{"compound": "Mg3GaSn4", "space_group": "Pmmm", "method": "DFT (LDA)", "remark": "doubtful: it includes the strain energy of another functional's geometry", "enthalpy of formation [eV/atom]": -0.12}
{"compound": "Y4Fe2TiO10", "space_group": "I4/mmm", "method": "PBE+U", "enthalpy of formation [eV/atom]": -2.94}
{"compound": "MgCdZnHgS4", "space_group": "Pmm2", "method": "DFT-PBEsol", "enthalpy of formation [eV/atom]": -0.75}
{"compound": "CaMgZn2Se4", "space_group": "Imm2", "method": "DFT-HSE06", "enthalpy of formation [eV/atom]": -1.19}
{"compound": "CsMgIrCl6", "space_group": "P312", "method": "DFT-PBEsol", "enthalpy of formation [eV/atom]": -1.36}
{"compound": "CrPd12Zn3", "space_group": "P4/mmm", "method": "DFT-r2SCAN", "remark": "doubtful: it includes the strain energy of another functional's geometry", "enthalpy of formation [eV/atom]": -0.26}
{"compound": "Sn3SeTe2", "space_group": "I4/mmm", "method": "DFT-r2SCAN", "enthalpy of formation [eV/atom]": -0.29}
{"compound": "Y3PdIn5", "space_group": "P-62m", "method": "DFT-PBEsol", "enthalpy of formation [eV/atom]": -0.66}
{"compound": "Ba2SrY3Ag3Al3", "space_group": "Imm2", "method": "DFT-r2SCAN", "enthalpy of formation [eV/atom]": -0.14}
{"compound": "MnFe2Pt", "space_group": "I-4m2", "method": "DFT-PBEsol", "remark": "not the ground state", "enthalpy of formation [eV/atom]": -0.02}
{"compound": "GeSi11", "space_group": "P31m", "method": "PET-OMAD-S (machine-learned potential)", "enthalpy of formation [eV/atom]": 0.00}
{"compound": "ZrTiMo2Si2", "space_group": "Pmn21", "method": "DFT-PBEsol", "enthalpy of formation [eV/atom]": -0.71}
{"compound": "Ni4ZnGaN2", "space_group": "P-6m2", "method": "DFT-HSE06", "enthalpy of formation [eV/atom]": 0.24}
{"compound": "TiNbMn4", "space_group": "F-43m", "method": "DFT-PBEsol", "enthalpy of formation [eV/atom]": -0.25}
{"compound": "LaCr4Se8", "space_group": "R-3m", "system": "FM ordering", "method": "LAK", "remark": "doubtful: it includes the strain energy of another functional's geometry", "enthalpy of formation [eV/atom]": -0.98}
{"compound": "AgGa5", "space_group": "I4/mcm", "method": "DFT-PBEsol", "enthalpy of formation [eV/atom]": 0.02}
{"compound": "Mn2RuC6N6", "space_group": "P-31m", "method": "WC", "remark": "doubtful: it includes the strain energy of another functional's geometry", "enthalpy of formation [eV/atom]": 0.15}
{"compound": "IrRh2Co2Pt3", "space_group": "Fmmm", "method": "MACE-MPA-0 (machine-learned potential)", "enthalpy of formation [eV/atom]": -0.01}
{"compound": "SO2Cl2 (sulfuryl dichloride)", "space_group": "Fdd2", "method": "HSE06+D3(BJ)", "enthalpy of formation [eV/atom]": -0.89}
{"compound": "Sr2Au3AlGe4", "space_group": "P-4m2", "method": "SevenNet-l3i5 (machine-learned potential)", "enthalpy of formation [eV/atom]": -0.52}
{"compound": "HfGeW2Si2", "space_group": "Amm2", "method": "DFT-HSE06", "enthalpy of formation [eV/atom]": 0.09}
{"compound": "BeHgCuSe3", "space_group": "Imm2", "method": "DFT-HSE06", "remark": "doubtful: it includes the strain energy of another functional's geometry", "enthalpy of formation [eV/atom]": -0.38}
{"compound": "HfSiGe2O8", "space_group": "P-1", "system": "P-1 order with 50% unlike pairs", "method": "DFT-HSE06", "enthalpy of formation [eV/atom]": -2.41}
{"compound": "BaHfSb2O8", "space_group": "C2/m", "method": "DFT-PBEsol", "enthalpy of formation [eV/atom]": -2.15}
{"compound": "PbSnBi2", "space_group": "Fm-3m", "method": "DFT-HSE06", "remark": "doubtful: it includes the strain energy of another functional's geometry", "enthalpy of formation [eV/atom]": 0.16}
{"compound": "dreyerite (bismuth vanadium tetraoxide)", "method": "DFT-r2SCAN", "enthalpy of formation [eV/atom]": -2.15}
{"compound": "Sc2SbS", "space_group": "Pmmn", "method": "PET-OMAD-S (machine-learned potential)", "enthalpy of formation [eV/atom]": -1.42}
{"compound": "Na2Li4UO6", "space_group": "P-3m1", "method": "DFT-r2SCAN", "enthalpy of formation [eV/atom]": -2.28}
{"compound": "HfPt2Ni", "space_group": "I4/mmm", "method": "GAM", "enthalpy of formation [eV/atom]": -0.73}
{"compound": "Nb3Al", "space_group": "P4/mmm", "measured": "Nb3Al (Pm-3n): formation enthalpy = -77 kJ/mol (powder, 298 K, Knudsen effusion vapour pressure)", "method": "PET-OMat-S (machine-learned potential)", "enthalpy of formation [eV/atom]": -0.17}
{"compound": "MgLu2SiSe6", "space_group": "R-3", "method": "DFT-r2SCAN", "enthalpy of formation [eV/atom]": -1.30}
{"compound": "TaTiCo3Al3", "space_group": "Pmm2", "method": "rVV10", "remark": "doubtful: the cells may be in different spin or electronic states, so their differences needn't come from the stated change", "enthalpy of formation [eV/atom]": -0.25}